Crystal  Space group  System  observed  Functional  Remark  V/N [Å³ per atom]
wurtzite gallium phosphide  P63mc  -  GaP (F-43m): volume 20.24 Å³/atom (diffraction)  DFT (LDA)  -  20.1
Al (aluminum)  -  -  volume 16.60 Å³/atom (diffraction)  EAM (force field)  -  16.4
In3Al3PAs5  Cm  -1.5% uniaxial deformation along [001]  -  PET-MAD-S 1.6 (machine-learned potential)  -  24.9
L12 PdCu3  Pm-3m  -  volume 12.56 Å³/atom (diffraction)  DFT (r2SCAN)  -  12.5
ordered Sn0.25Si0.75  P-4m2  -  -  GFN1-xTB (tight binding)  -  24.1
Mo3WSe8  Imm2  +1.2% biaxial strain in the (010) plane  -  GFN1-xTB (tight binding)  -  20.2
ordered Sn0.5Ge0.25Si0.25  P-4m2  (001) plane strained biaxially by +1%  -  MACE-MPA-0 (machine-learned potential)  -  28.1
Ba2TiNbO6  P4/mmm  -  -  SevenNet-0 (machine-learned potential)  -  13.8
ordered Ge0.75Si0.25  P-6m2  -1% uniaxial deformation along [0001]  -  DFT (PBE)  -  22.9
TiO2 (titanium dioxide)  P3121  -0.5% uniaxial deformation along [0001]  unstrained TiO2 (P42/mnm): volume 10.41 Å³/atom (diffraction)  Buckingham (force field)  -  21.4
LiSb  P4/mmm  -  -  vdW-DF  -  23.4
LiAsF6 (lithium hexafluoroarsenate)  R-3  -  -  DFT (LDA)  -  10.4
HfSi3C2Ge2  Cmm2  -  -  DFT (r2SCAN)  -  16.0
magnetite (ferroferric oxide)  -  -  volume 10.57 Å³/atom (diffraction)  MACE-MPA-0 (machine-learned potential)  not the ground state  11.4
Y2AlBN4  Cm  5 GPa  -  MACE-MPA-0 (machine-learned potential)  -  12.8
rocksalt zinc oxide  -  (110) plane strained biaxially by -2%  unstrained ZnO (P63mc): volume 11.90 Å³/atom (293 K, diffraction)  DFT (PBEsol)  -  9.5